{"compound": "Zn2V2Nb2O9", "space_group": "P-3c1", "method": "PBE+U", "average volume per atom [Å³ per atom]": 11.8}
{"compound": "orthorhombic cesium barium iodide CsBaI₃", "space_group": "Pnma", "method": "PBEsol", "average volume per atom [Å³ per atom]": 48.3}
{"compound": "cubic Li-Ag compound LiAg₇", "space_group": "Fm-3m", "method": "GFN1-xTB (tight binding)", "average volume per atom [Å³ per atom]": 18.4}
{"compound": "Ba2SeS", "space_group": "P4/mmm", "method": "PBE", "average volume per atom [Å³ per atom]": 35.3}
{"compound": "cubic CdSe", "space_group": "F-43m", "method": "PBE", "average volume per atom [Å³ per atom]": 29.8, "measured": "CdSe (P63mc): volume 28.05 Å³/atom (diffraction)"}
{"compound": "trigonal MgCdPI", "space_group": "P3m1", "system": "+1% biaxial strain in the (0001) plane", "method": "PBEsol+D3(BJ)", "average volume per atom [Å³ per atom]": 28.9}
{"compound": "monoclinic cadmium zinc selenide CdZnSe₂", "space_group": "Cm", "system": "-1.6% biaxial strain in the (001) plane", "method": "PET-OMat-S (machine-learned potential)", "average volume per atom [Å³ per atom]": 26.2}
{"compound": "orthorhombic SnGeSe₂", "space_group": "Pmc2₁", "method": "LDA", "average volume per atom [Å³ per atom]": 23.4}
{"compound": "hexagonal Cs₆O₂ICl", "space_group": "P-6m2", "method": "r²SCAN", "average volume per atom [Å³ per atom]": 39.1}
{"compound": "MnPtTe2", "space_group": "P-3m1", "method": "PBE", "average volume per atom [Å³ per atom]": 22.3}
{"compound": "monoclinic GeSi₂O₆", "space_group": "C2", "system": "+2% biaxial strain in the (001) plane", "method": "rigid-ion Morse (force field)", "average volume per atom [Å³ per atom]": 14.3}
{"compound": "orthorhombic Hg₄S₂SeTe", "space_group": "Pmmm", "method": "PBEsol", "remark": "doubtful", "average volume per atom [Å³ per atom]": 22.9}
{"compound": "GaAl2As2P", "space_group": "Cm", "system": "+2.4% uniaxial strain along [100]", "method": "GFN1-xTB (tight binding)", "average volume per atom [Å³ per atom]": 22.4}
{"compound": "WPb2", "space_group": "P6222", "method": "PET-OMAD-S (machine-learned potential)", "average volume per atom [Å³ per atom]": 21.7}
{"compound": "In3AlN4", "space_group": "Pm", "method": "GFN1-xTB (tight binding)", "average volume per atom [Å³ per atom]": 16.0}
{"compound": "orthorhombic Si₂CGe", "space_group": "Pmn2₁", "system": "+0.75% biaxial strain in the (001) plane", "method": "PBEsol", "average volume per atom [Å³ per atom]": 14.9}
{"compound": "monoclinic platinum iridium silicide Pt₃IrSi₄", "space_group": "Cm", "method": "PBEsol", "average volume per atom [Å³ per atom]": 14.6}
{"compound": "trigonal Ag₅HgSbO₆", "space_group": "P-31c", "system": "-2.4% biaxial strain in the (11-20) plane", "method": "MACE-MPA-0 (machine-learned potential)", "average volume per atom [Å³ per atom]": 15.0}
{"compound": "α-Si3N4", "space_group": "P31c", "system": "+0.8% biaxial strain in the (10-10) plane", "method": "GFN1-xTB (tight binding)", "average volume per atom [Å³ per atom]": 11.5, "measured": "unstrained Si3N4 (P31c): volume 10.49 Å³/atom (diffraction)"}
{"compound": "CaAl2ZrO6", "space_group": "R32", "method": "MACE-MPA-0 (machine-learned potential)", "average volume per atom [Å³ per atom]": 10.1}
{"compound": "trigonal Mg₄GeSnO₈", "space_group": "P3m1", "method": "MACE-MPA-0 (machine-learned potential)", "average volume per atom [Å³ per atom]": 12.0}
{"compound": "tetragonal lanthanum indium antimonide LaInSb", "space_group": "I4₁md", "method": "PBE", "average volume per atom [Å³ per atom]": 31.6}
{"compound": "rhombohedral lutetium gallium aluminum selenide LuGa₂AlSe₆", "space_group": "R3", "method": "PBEsol", "average volume per atom [Å³ per atom]": 22.5}
{"compound": "trigonal magnesium zinc oxide MgZnO₂", "space_group": "P3m1", "system": "+0.5% biaxial strain in the (0001) plane", "method": "MACE-MPA-0 (machine-learned potential)", "average volume per atom [Å³ per atom]": 12.3}